Relaxed structures from a DFT study of 2H-WS2 (P63/mmc) with Fe on 4.17% of the W sites (7.7×10²⁰ cm⁻³); bulk layered crystal, periodic array of neutral dopants, at the undoped r2SCAN+rVV10 lattice

They can include metastable forms, forms that only their symmetry keeps from distorting, and reference structures, such as a clean host or a free molecule. Many lattices were held, and may come from another functional.

A doped cell (1 Fe, 48 S and 23 W atoms, net moment 2 μB), relaxed in r2SCAN+rVV10 on the undoped crystal's lattice:
72
Lattice="0 -10.9829 0 -9.5115 -5.4914 0 0 0 -12.4942" pbc="T T T"
S -7.927 -15.558 -10.941
S -6.336 -12.823 -10.946
S -3.184 -12.809 -10.943
S -7.976 -10.058 -10.869
S -4.755 -10.069 -10.941
S -1.591 -10.059 -10.946
S -6.361 -7.333 -10.927
S -3.17 -7.306 -10.943
S -0.003 -7.336 -10.943
S -4.742 -4.583 -10.943
S -0.017 -1.878 -10.869
S -1.467 -4.508 -10.839
W -7.925 -11.951 -9.371
W -4.76 -11.898 -9.371
W -1.631 -11.871 -9.371
W -6.334 -9.181 -9.371
W -0.002 -9.156 -9.371
Fe -9.422 -9.101 -9.371
W -3.171 -9.139 -9.371
W -7.948 -6.387 -9.371
W -4.757 -6.407 -9.371
W -1.571 -6.433 -9.371
W -6.33 -3.669 -9.371
W -3.187 -3.636 -9.371
S -7.976 -10.058 -7.873
S -1.467 -4.508 -7.902
S -0.017 -1.878 -7.873
S -7.927 -15.558 -7.801
S -6.336 -12.823 -7.795
S -3.184 -12.809 -7.799
S -4.755 -10.069 -7.801
S -1.591 -10.059 -7.795
S -6.361 -7.333 -7.815
S -3.17 -7.306 -7.798
S -0.003 -7.336 -7.799
S -4.742 -4.583 -7.798
S -9.508 -14.642 -4.689
S -7.922 -11.895 -4.69
S -4.752 -11.896 -4.689
S -6.338 -9.151 -4.691
S -9.507 -9.15 -4.689
S -3.167 -9.15 -4.689
S -7.924 -6.405 -4.691
S -4.753 -6.405 -4.689
S -1.581 -6.402 -4.69
S -6.337 -3.659 -4.689
S -3.165 -3.66 -4.69
S -1.581 -0.914 -4.69
W -9.508 -12.81 -3.124
W -6.338 -12.811 -3.124
W -7.923 -10.065 -3.124
W -4.752 -10.065 -3.124
W -1.582 -10.066 -3.124
W -9.508 -7.32 -3.124
W -6.338 -7.32 -3.124
W -3.166 -7.319 -3.124
W -7.922 -4.575 -3.124
W -4.751 -4.574 -3.124
W -1.58 -4.573 -3.124
W -3.166 -1.829 -3.124
S -9.508 -14.642 -1.558
S -7.922 -11.895 -1.557
S -4.752 -11.896 -1.558
S -6.338 -9.151 -1.557
S -9.507 -9.15 -1.558
S -3.167 -9.15 -1.558
S -7.924 -6.405 -1.557
S -4.753 -6.405 -1.558
S -1.581 -6.402 -1.557
S -6.337 -3.659 -1.558
S -3.165 -3.66 -1.557
S -1.581 -0.914 -1.557

A doped cell (1 Fe, 48 S and 23 W atoms, net moment 2 μB), relaxed in r2SCAN+rVV10 on the undoped crystal's lattice:
72
Lattice="0 -10.9829 0 -9.5115 -5.4914 0 0 0 -12.4942" pbc="T T T"
S -7.933 -15.559 -10.936
S -9.506 -12.797 -10.936
S -6.325 -12.823 -10.941
S -7.933 -10.064 -10.907
S -4.739 -10.076 -10.941
S -1.58 -10.053 -10.941
S -6.353 -7.334 -10.936
S -3.174 -7.316 -10.936
S -4.766 -4.588 -10.941
S -1.567 -4.55 -10.888
S -0.014 -1.859 -10.888
S -3.153 -1.84 -10.925
W -7.904 -11.9 -9.376
W -4.745 -11.904 -9.371
W -1.573 -11.865 -9.364
W -6.328 -9.17 -9.376
W -3.167 -9.149 -9.37
W 0.001 -9.139 -9.37
W -7.918 -6.401 -9.369
W -4.767 -6.414 -9.37
W -1.586 -6.416 -9.369
W -6.342 -3.666 -9.37
W -3.193 -3.688 -9.364
Fe -0.176 -3.56 -9.348
S -7.956 -10.051 -7.863
S -7.933 -15.558 -7.802
S -9.503 -12.796 -7.807
S -6.329 -12.82 -7.803
S -4.745 -10.075 -7.803
S -1.581 -10.047 -7.796
S -6.352 -7.338 -7.807
S -3.175 -7.317 -7.802
S -4.771 -4.59 -7.796
S -1.581 -4.554 -7.832
S -3.159 -1.837 -7.808
S -0.017 -1.845 -7.832
S -7.926 -11.896 -4.693
S -4.756 -11.898 -4.691
S -6.342 -9.153 -4.693
S -3.171 -9.152 -4.691
S 0 -9.151 -4.691
S -7.928 -6.407 -4.692
S -4.757 -6.407 -4.691
S -1.586 -6.405 -4.692
S -6.342 -3.661 -4.691
S -3.171 -3.661 -4.692
S 0 -3.661 -4.692
S -1.585 -0.915 -4.692
W -6.342 -12.813 -3.125
W -7.926 -10.068 -3.125
W -4.757 -10.067 -3.125
W -1.586 -10.067 -3.125
W -6.342 -7.323 -3.125
W -3.171 -7.321 -3.125
W 0.001 -7.32 -3.125
W -7.927 -4.576 -3.125
W -4.756 -4.576 -3.125
W -1.585 -4.575 -3.126
W -3.171 -1.83 -3.125
W -0.001 -1.831 -3.126
S -7.926 -11.897 -1.558
S -4.756 -11.898 -1.559
S -6.342 -9.153 -1.558
S -3.171 -9.152 -1.56
S 0 -9.151 -1.56
S -7.928 -6.407 -1.559
S -4.757 -6.407 -1.56
S -1.586 -6.405 -1.559
S -6.342 -3.661 -1.56
S -3.171 -3.661 -1.559
S 0 -3.661 -1.559
S -1.585 -0.915 -1.559

A doped cell (1 Fe, 48 S and 23 W atoms, net moment 2 μB), relaxed in r2SCAN+rVV10 on the undoped crystal's lattice:
72
Lattice="0 -10.9829 0 -9.5115 -5.4914 0 0 0 -12.4942" pbc="T T T"
S -7.93 -15.554 -10.943
S -6.335 -12.813 -10.943
S -4.753 -10.073 -10.943
S -1.582 -10.063 -10.943
S -7.983 -10.035 -10.86
S -6.344 -7.324 -10.939
S -3.176 -7.321 -10.943
S 0 -7.318 -10.939
S -4.758 -4.582 -10.943
S -1.529 -4.544 -10.86
S 0 -1.896 -10.86
S -3.167 -1.832 -10.939
W -7.917 -11.924 -9.371
W -4.752 -11.9 -9.371
W -1.603 -11.877 -9.371
W -3.17 -9.152 -9.371
W -6.314 -9.147 -9.371
W 0 -9.148 -9.371
W -7.909 -6.386 -9.371
W -4.759 -6.409 -9.371
W -1.594 -6.432 -9.371
W -6.341 -3.661 -9.371
W -3.197 -3.656 -9.371
Fe 0 -3.661 -9.371
S -7.983 -10.035 -7.881
S -1.529 -4.544 -7.881
S 0 -1.896 -7.881
S -7.93 -15.554 -7.799
S -6.335 -12.813 -7.799
S -4.753 -10.073 -7.799
S -1.582 -10.063 -7.799
S -6.344 -7.324 -7.803
S -3.176 -7.321 -7.799
S 0 -7.318 -7.803
S -4.758 -4.582 -7.799
S -3.167 -1.832 -7.803
S -7.926 -11.897 -4.69
S -4.756 -11.898 -4.689
S -6.342 -9.153 -4.69
S -3.17 -9.152 -4.689
S 0 -9.152 -4.689
S -7.927 -6.407 -4.69
S -4.756 -6.407 -4.689
S -1.585 -6.405 -4.69
S -6.341 -3.661 -4.689
S -3.169 -3.662 -4.69
S 0 -3.661 -4.689
S -1.584 -0.916 -4.69
W -6.342 -12.813 -3.124
W -7.927 -10.067 -3.124
W -4.756 -10.067 -3.124
W -1.585 -10.068 -3.124
W -6.342 -7.322 -3.124
W -3.17 -7.322 -3.124
W 0 -7.321 -3.124
W -7.926 -4.577 -3.124
W -4.755 -4.576 -3.124
W -1.584 -4.576 -3.124
W -3.17 -1.831 -3.124
W 0 -1.831 -3.124
S -7.926 -11.897 -1.557
S -4.756 -11.898 -1.558
S -6.342 -9.153 -1.557
S -3.17 -9.152 -1.558
S 0 -9.152 -1.558
S -7.927 -6.407 -1.557
S -4.756 -6.407 -1.558
S -1.585 -6.405 -1.557
S -6.341 -3.661 -1.558
S -3.169 -3.662 -1.557
S 0 -3.661 -1.558
S -1.584 -0.916 -1.557

A doped cell (1 Fe, 48 S and 23 W atoms, net moment 2 μB), relaxed in r2SCAN+rVV10 on the undoped crystal's lattice:
72
Lattice="0 -10.9829 0 -9.5115 -5.4914 0 0 0 -12.4942" pbc="T T T"
S -7.925 -15.542 -10.942
S -9.507 -12.789 -10.931
S -6.315 -12.826 -10.943
S -7.897 -10.086 -10.939
S -4.734 -10.086 -10.942
S -1.577 -10.051 -10.941
S -9.506 -7.301 -10.936
S -6.361 -7.341 -10.931
S -3.186 -7.334 -10.942
S -4.767 -4.595 -10.942
S -1.603 -4.594 -10.936
S -3.14 -1.85 -10.929
W -9.506 -14.628 -9.373
W -7.887 -11.899 -9.376
W -4.733 -11.913 -9.373
W -1.56 -11.876 -9.373
Fe -9.503 -9.159 -9.382
W -6.323 -9.189 -9.376
W -3.166 -9.157 -9.373
W -7.942 -6.384 -9.375
W -4.769 -6.422 -9.373
W -1.614 -6.407 -9.374
W -6.336 -3.666 -9.373
W -3.178 -3.697 -9.373
S -7.925 -15.543 -7.805
S -9.506 -12.788 -7.817
S -6.317 -12.825 -7.805
S -7.9 -10.085 -7.816
S -4.736 -10.086 -7.805
S -1.576 -10.051 -7.804
S -9.506 -7.303 -7.814
S -6.362 -7.342 -7.818
S -3.185 -7.333 -7.804
S -4.767 -4.595 -7.804
S -1.6 -4.593 -7.813
S -3.14 -1.85 -7.816
S -7.926 -11.897 -4.691
S -4.755 -11.898 -4.69
S -6.342 -9.153 -4.691
S -3.171 -9.152 -4.69
S 0 -9.151 -4.69
S -7.927 -6.407 -4.691
S -4.757 -6.407 -4.69
S -1.586 -6.406 -4.691
S -6.341 -3.661 -4.69
S -3.17 -3.661 -4.691
S 0 -3.661 -4.691
S -1.585 -0.915 -4.691
W -6.341 -12.813 -3.125
W -7.927 -10.067 -3.124
W -4.756 -10.067 -3.125
W -1.585 -10.068 -3.125
W -6.342 -7.322 -3.125
W -3.17 -7.321 -3.125
W 0 -7.321 -3.125
W -7.926 -4.576 -3.125
W -4.755 -4.576 -3.125
W -1.585 -4.576 -3.124
W -3.17 -1.831 -3.125
W 0 -1.83 -3.125
S -7.926 -11.897 -1.558
S -4.755 -11.898 -1.559
S -6.341 -9.153 -1.558
S -3.171 -9.152 -1.559
S 0 -9.151 -1.559
S -7.927 -6.407 -1.558
S -4.756 -6.407 -1.559
S -1.586 -6.406 -1.558
S -6.341 -3.661 -1.559
S -3.17 -3.661 -1.558
S 0 -3.661 -1.558
S -1.585 -0.915 -1.558
